Computed values

1. platinum monogermanide (PtGe) in No. 166: DFT-r2SCAN formation enthalpy -0.38 eV per atom [expt.: PtGe (Pnma): formation enthalpy -91 kJ/mol (by direct synthesis calorimetry)]
2. MgY4Ga3 in No. 123: MS2 (remark: doubtful: it includes the strain energy of another functional's geometry) formation enthalpy -0.52 eV per atom
3. BaSr2Zr3O9 in No. 123: mBEEF (remark: doubtful: it includes the strain energy of another functional's geometry) formation enthalpy -3.59 eV per atom
4. CdZn3SeTe3 in No. 160: BEEF-vdW formation enthalpy -0.52 eV per atom
5. Ba3CaO4 in Cmmm: SOGGA formation enthalpy -2.60 eV per atom
6. AgInC4N4 in No. 215: r2SCAN+D3(BJ)-ATM formation enthalpy 0.47 eV per atom
7. TaPd2Pt in No. 123: DFT-HSE06 formation enthalpy -0.52 eV per atom
8. ZrNb3Pd4Ga4 in No. 8: DFT-r2SCAN formation enthalpy -0.52 eV per atom
9. Sn2Sb2Te3Se2 in Cm: DFT-r2SCAN formation enthalpy -0.19 eV per atom
10. ordered SrSe0.5Te0.5 in No. 123: N12 formation enthalpy -1.66 eV per atom
11. Ti2MoCu in No. 123: DFT-HSE06 formation enthalpy -0.10 eV per atom
12. Ti3Ni2Ga in No. 123: DFT-HSE06 formation enthalpy -0.36 eV per atom
13. La4ZnIn in No. 123: PET-MAD-S 1.6 (machine-learned potential) formation enthalpy -0.30 eV per atom
14. Ba2SrGa2 in No. 164: AM05 formation enthalpy -0.24 eV per atom
15. Pd4Sn in Cmmm: DFT-HSE06 formation enthalpy -0.43 eV per atom
16. ScSn2NbO6 in No. 38: LAK (remark: doubtful: it includes the strain energy of another functional's geometry) formation enthalpy -2.49 eV per atom
17. AuCu2Ag in No. 47: DFT-r2SCAN formation enthalpy 0.02 eV per atom
18. Ga2AlN2P in No. 8: PET-OMAD-S (machine-learned potential) formation enthalpy -0.61 eV per atom
19. RuCo5 in P-62m: optB88-vdW (remark: doubtful: it includes the strain energy of another functional's geometry) formation enthalpy 0.10 eV per atom
20. Ta5Mo3 in No. 123: MACE-MPA-0 (machine-learned potential) formation enthalpy -0.17 eV per atom
21. Mg7HgO8 in Pmmm: PBEsol+D3(BJ) (remark: doubtful: it includes the strain energy of another functional's geometry) formation enthalpy -2.70 eV per atom
22. TaPt2S2Se4 in No. 156: optB88-vdW (remark: doubtful: it includes the strain energy of another functional's geometry) formation enthalpy -0.56 eV per atom
23. Cu2SiS3 in No. 44: TM (remark: doubtful: it includes the strain energy of another functional's geometry) formation enthalpy -0.42 eV per atom
24. Sn4Pb in No. 87: SOGGA formation enthalpy -0.07 eV per atom
25. Cd4SnTe5 in No. 44: DFT-r2SCAN formation enthalpy -0.43 eV per atom
26. Ti3VRu4 in Im-3m: DFT-PBEsol formation enthalpy -0.62 eV per atom
27. AgCdSn in No. 107: BEEF-vdW formation enthalpy 0.03 eV per atom
28. Ta2Ru in No. 164: SevenNet-l3i5 (machine-learned potential) formation enthalpy -0.26 eV per atom
29. Ga7P4As2Sb in No. 160: PET-OMat-S (machine-learned potential) formation enthalpy -0.32 eV per atom
30. Ca3SnS4 in No. 123: DFT (LDA) formation enthalpy -1.89 eV per atom
31. Ti2CuGe in No. 123: DFT-r2SCAN formation enthalpy -0.39 eV per atom
32. BaInBi in P3m1: DFT-r2SCAN formation enthalpy -0.77 eV per atom